Simulation summary

- La2Co2PbSi (space group P4mm, #99), on the lattice of La2Co2GeSi: PBEsol (remark: without LO-TO splitting) highest zone-center phonon 383 cm-1
- antiperovskite Mn3PtN: SevenNet-0 (machine-learned potential) (remark: not the ground state; without LO-TO splitting) highest zone-center phonon 391 cm-1
- Cd4S3Se (space group I4/mmm, #139), +2% uniaxial strain along [100], other dimensions held: r2SCAN (remark: without LO-TO splitting) highest zone-center phonon 248 cm-1
- Hf4PtPd (space group P4/mmm, #123): PBEsol (remark: without LO-TO splitting) highest zone-center phonon 177 cm-1
- Th3Te3H3IBr2 (space group Cm, #8): rVV10 (remark: without LO-TO splitting) highest zone-center phonon 994 cm-1
- ScAsS (space group P4/nmm, #129): PET-OMat-S (machine-learned potential) (remark: without LO-TO splitting) highest zone-center phonon 268 cm-1
- NaTaOCl4 (space group C2): r2SCAN+D3(BJ) (remark: without LO-TO splitting) highest zone-center phonon 537 cm-1
- CsScGeBr3Cl3 (space group P1), on the lattice of RbScGeBr3Cl3: PBEsol (remark: without LO-TO splitting) highest zone-center phonon 306 cm-1
- HfNb5Pd2 (space group Immm, #71), -2% biaxial strain in the (100) plane: r2SCAN (remark: without LO-TO splitting) highest zone-center phonon 233 cm-1
- LaCoCd5 (space group P4/mmm): PBEsol (remark: without LO-TO splitting) highest zone-center phonon 192 cm-1
- RbSrCO3F (space group P-6m2, #187), +2% biaxial strain in the (10-10) plane, other dimensions held: PBEsol (remark: without LO-TO splitting) highest zone-center phonon 1428 cm-1
- AgAlSiO4 (space group I-4, #82): PBEsol (remark: without LO-TO splitting) highest zone-center phonon 953 cm-1
- Rb3ClBr2 (space group P-3m1, #164): LDA (remark: without LO-TO splitting) highest zone-center phonon 148 cm-1
- wurtzite AlN (space group P63mc), +2.25% shear strain between [0001] and [11-20]: r2SCAN (remark: without LO-TO splitting) highest zone-center phonon 740 cm-1 [measured: AlN (F-43m): highest zone-centre phonon = 646 cm⁻¹ (film, infrared spectroscopic ellipsometry)]
- BaRuP (space group P4/nmm, #129): HSE06 (remark: without LO-TO splitting) highest zone-center phonon 385 cm-1
- Sr2Ca2Cd2P2BiSb (space group Cm, #8), on the lattice of Sr2Ca2Mg2P2BiSb: PBEsol (remark: without LO-TO splitting) highest zone-center phonon 255 cm-1
- MoSSe (space group Cm, #8), +2.25% biaxial strain in the (100) plane, other dimensions held: r2SCAN+D3(BJ) (remark: without LO-TO splitting) highest zone-center phonon 428 cm-1 [measured: MoSSe (Janus 2H-type monolayer, P3m1): highest zone-centre phonon = 441 cm⁻¹ (monolayer, 298 K, Raman)]
- In2SnS5 (space group P1), on the lattice of In2SnSe5: PET-MAD-S 1.6 (machine-learned potential) (remark: without LO-TO splitting) highest zone-center phonon 364 cm-1
- AuS2I (space group C2221, #20): rev-vdW-DF2 (remark: without LO-TO splitting) highest zone-center phonon 590 cm-1
- CsAg2Br3 (space group Immm, #71): WC (remark: without LO-TO splitting) highest zone-center phonon 157 cm-1
- Ti3Nb3Ir2 (space group R32, #155): PBEsol (remark: without LO-TO splitting) highest zone-center phonon 332 cm-1
- TaRhAu2 (space group P4/mmm, #123): LDA (remark: without LO-TO splitting) highest zone-center phonon 190 cm-1
- Cd3SSeTe (space group Cm, #8): LDA (remark: without LO-TO splitting) highest zone-center phonon 275 cm-1
- Zr3SSe3Te2 (space group P3m1, #156): rVV10 (remark: without LO-TO splitting) highest zone-center phonon 282 cm-1